Simulation summary

1. M-O$_{4}$TaY [C2/c], barium substituting for tantalum, 1 in 4: r²SCAN calculated maximum gap around the Fermi energy 2.883 eV, calculated electronic gap between occupied and empty levels 0.000 eV [experiment: undoped O4TaY (C2/c): optical gap = 5.0 eV (single crystal, absorption edge from Tauc plots of polarized transmittance)]
2. Pt$_{3}$Se$_{7}$TeTi [Cm], 2D form, 1 layer: optB88-vdW (remark: doubtful) electron affinity (EA) 5.11 eV
3. Mo5Si3 [C2/c], Cu substituting for Si (next to 8 Mo and 2 Si), 1 in 12: r²SCAN lattice constant a 10.82 angstrom, unit cell dimension b 9.661 angstrom, lattice parameter c 4.874 angstrom, average bond length at the dopant site (10 nearest neighbors) 2.576 angstrom, lattice volume change on a per-atom basis 0.037 %
4. AuMg$_{4}$PtRh$_{2}$ [R-3m]: GGA-PBEsol (remark: without LO-TO splitting) highest-frequency Γ mode without LO–TO splitting 317 cm-1
5. MgV2O4 [I41/amd], In substituting for Mg, 1 in 4: HSE (remark: not the ground state; doubtful: it includes the strain energy of another functional's geometry) substitution energy 3.70 eV
6. Ca$_{2}$Se$_{4}$Sn(010) surface [Pbam], 11.7 Å film: r²SCAN surface energy σ 0.62 J m⁻²
7. SrCr2As2 [I4/mmm], neutral Sr vacancy, 25-atom cell, from the pure elements: PET-OMat-S (machine-learned potential) (remark: not the ground state) formation enthalpy 2.33 eV
8. NTaTi$_{3}$ [Pm-3m]: TM electronic DOS in a window of about ±0.4 eV centered on the Fermi energy 0.631 states/eV per atom
9. AlCu$_{5}$Zn$_{2}$(100) surface [I4/mmm], 9.3 Å film: HSE12s (remark: doubtful) electronic DOS in a window of about ±0.2 eV centered on the Fermi energy 0.213 states/eV per atom
10. CuLaS$_{2}$ [P3m1]: r²SCAN average volume per atom 22.8 A^3/atom [experiment: CuLaS2 (P21/c): volume = 20.70 Å³/atom (diffraction)]
11. Y3PdAuAgIn3 [P3], neutral N interstitial, 27-atom cell: r²SCAN electronic DOS in a window of about ±0.4 eV centered on the Fermi energy 0.398 states/eV per atom
12. Ca$_{4}$PSn [P4/mmm]: GGA-PBEsol calculated electronic band gap 0.00 eV
13. GaI$_{2}$(100) surface [C2], 20.6 Å film: GGA-PBEsol valence band maximum below the vacuum level 6.29 eV
14. CaGa4 [I4/mmm], (100) surface, 8.6 Å film: r²SCAN electronic DOS in a window of about ±0.2 eV centered on the Fermi energy 0.376 states/eV per atom
15. GeMn$_{3}$Nb$_{2}$ [P6$_{3}$/mmc], tantalum substituting for niobium, 1 in 12: GGA-PBEsol substitution energy -0.09 eV
16. Br$_{3}$Pu [Cmcm], 2D form, 1 layer: rVV10 (remark: doubtful) electronic DOS in a window of about ±0.2 eV centered on the Fermi energy 1.359 states/eV per atom, spin polarization near E$_{F}$ 100 %